DFT results

PET-OMat-S (machine-learned potential) gives hexagonal close-packed Zr (+2% uniaxial strain along [11-20]) a lowest zone-centre optic mode frequency (negative when imaginary) of 55.74 cm^-1.
GFN1-xTB (tight binding) predicts that ordered W0.5Mo0.5Se2 [Pmmn, No. 59] (-1% uniaxial strain along [010]) has a lowest zone-centre optic mode frequency (negative when imaginary) of 22.81 cm^-1.
MACE-MPA-0 (machine-learned potential) predicts that Pt2Al3 [P-3m1] has a lowest zone-centre optic mode frequency (negative when imaginary) of 99.04 cm^-1.
DFT-PBEsol gives 2H-AlCuO2 a lowest zone-centre optic mode frequency (negative when imaginary) of 72.55 cm^-1, an average high-frequency dielectric constant of 5.652, a long-wavelength index of refraction (isotropic average) of 2.377 and a signed birefringence (n_ε − n_ω) of -0.348. In experiments on AlCuO2 (R-3m), the electronic permittivity is 3.6 (single crystal, along c, refractive index from interference fringes).
PET-OMat-S (machine-learned potential) gives a freestanding sheet of TaHfSe4 (-1.5% biaxial strain in its plane) a lowest zone-centre optic mode frequency (negative when imaginary) of 69.80 cm^-1.
SevenNet-l3i5 (machine-learned potential) gives NbTaHfC3 [I4mm, No. 107] a lowest zone-centre optic mode frequency (negative when imaginary) of 108.4 cm^-1.
vdW-DF-cx gives 2H-SnS2 (+5.4% shear strain between [1-100] and [0001]) a lowest zone-centre optic mode frequency (negative when imaginary) of 193.4 cm^-1.
PET-OMat-S (machine-learned potential) gives ordered Ta0.5Nb0.5N [Imm2, No. 44] a lowest zone-centre optic mode frequency (negative when imaginary) of 176.8 cm^-1.
DFT-PBE predicts that Ba2YNbO6 [Fm-3m] has a lowest zone-centre optic mode frequency (negative when imaginary) of -87.73 cm^-1, an average high-frequency dielectric constant of 4.800, a long-wavelength index of refraction (isotropic average) of 2.191 and a signed birefringence (n_ε − n_ω) of 0.000.
PET-MAD-S 1.6 (machine-learned potential) predicts that L10 ZnPd (+1.6% uniaxial strain along [001], other dimensions held) has a lowest zone-centre optic mode frequency (negative when imaginary) of 168.9 cm^-1.
GFN1-xTB (tight binding) predicts that ordered Sn0.5Ge0.5C4 [R3m, No. 160] has a lowest zone-centre optic mode frequency (negative when imaginary) of 79.51 cm^-1.
SevenNet-0 (machine-learned potential) predicts that 3R-RhCuO2 (-1.5% biaxial strain in the (0001) plane) has a lowest zone-centre optic mode frequency (negative when imaginary) of 96.21 cm^-1.
LCBOP (force field) predicts that a freestanding sheet of C (-3% uniaxial strain along a shortest lattice vector) has a lowest zone-centre optic mode frequency (negative when imaginary) of 811.0 cm^-1.
DFT-PBEsol gives Ga3AlSbP3 [R3m, No. 160] a lowest zone-centre optic mode frequency (negative when imaginary) of 75.84 cm^-1.
DFT (LDA) predicts that PbCdCs2I6 [Fm-3m, No. 225] has a lowest zone-centre optic mode frequency (negative when imaginary) of -30.27 cm^-1.
PBE+D3(BJ) predicts that Li3AgAuH5 [Imm2] has a lowest zone-centre optic mode frequency (negative when imaginary) of 31.67 cm^-1.
MACE-MPA-0 (machine-learned potential) predicts that NbTiSr2O6 [P4/mmm, No. 123] (+3% biaxial strain in the (001) plane, other dimensions held) has a lowest zone-centre optic mode frequency (negative when imaginary) of -104.5 cm^-1.
DFT (r2SCAN) predicts that ZrSiC2 [P3m1, No. 156] (+1.6% biaxial strain in the (0001) plane, other dimensions held) has a lowest zone-centre optic mode frequency (negative when imaginary) of 18.43 cm^-1, an average high-frequency dielectric constant of 12.45 and a long-wavelength index of refraction (isotropic average) of 3.529.
SevenNet-l3i5 (machine-learned potential) predicts that CoMg2 [P6222, No. 180] has a lowest zone-centre optic mode frequency (negative when imaginary) of -103.6 cm^-1.
PW91 gives PtAg3 [Pm-3m] a lowest zone-centre optic mode frequency (negative when imaginary) of 106.3 cm^-1.
MACE-MPA-0 (machine-learned potential) gives ZrBaS3 [P63/mmc, No. 194] a lowest zone-centre optic mode frequency (negative when imaginary) of -68.85 cm^-1.
PET-OMat-S (machine-learned potential) gives Au3Sn [I4/mmm, No. 139] a lowest zone-centre optic mode frequency (negative when imaginary) of 47.86 cm^-1.
DFT-PBEsol predicts that B8 MgTe (+2% biaxial strain in the (10-10) plane, other dimensions held) has a lowest zone-centre optic mode frequency (negative when imaginary) of 86.27 cm^-1, an average high-frequency dielectric constant of 9.091 and a long-wavelength index of refraction (isotropic average) of 3.015.
MACE-MPA-0 (machine-learned potential) predicts that ZrSc2N2S2 [P-6m2, No. 187] (on the lattice of In2ZrN2S2) has a lowest zone-centre optic mode frequency (negative when imaginary) of -152.6 cm^-1.
SevenNet-0 (machine-learned potential) predicts that Na4Cl3Br [P4/mmm] has a lowest zone-centre optic mode frequency (negative when imaginary) of -27.92 cm^-1.
DFT-PBE gives SiGe [R-3m] (+2% uniaxial strain along [11-20]) a lowest zone-centre optic mode frequency (negative when imaginary) of 75.62 cm^-1.
PET-MAD-S 1.6 (machine-learned potential) gives Sn2CdBa [Amm2, No. 38] a lowest zone-centre optic mode frequency (negative when imaginary) of 18.00 cm^-1.
DFT-PBE predicts that GaInBAs3 [P3m1, No. 156] has a lowest zone-centre optic mode frequency (negative when imaginary) of 44.52 cm^-1.
PBE+D3(BJ) gives CuPt-ordered In2PAs [R3m] (+0.5% uniaxial strain along [0001]) a lowest zone-centre optic mode frequency (negative when imaginary) of 43.39 cm^-1.
DFT-PBEsol predicts that wurtzite AlAs [P63mc, No. 186] has a lowest zone-centre optic mode frequency (negative when imaginary) of 66.85 cm^-1.
DFT-PBE predicts that B2 AlPt (+1.5% biaxial strain in the (001) plane, other dimensions held) has a lowest zone-centre optic mode frequency (negative when imaginary) of 187.7 cm^-1.
DFT-PBEsol predicts that PbSnRb2I6 [P4/mmm, No. 123] has a lowest zone-centre optic mode frequency (negative when imaginary) of -30.37 cm^-1.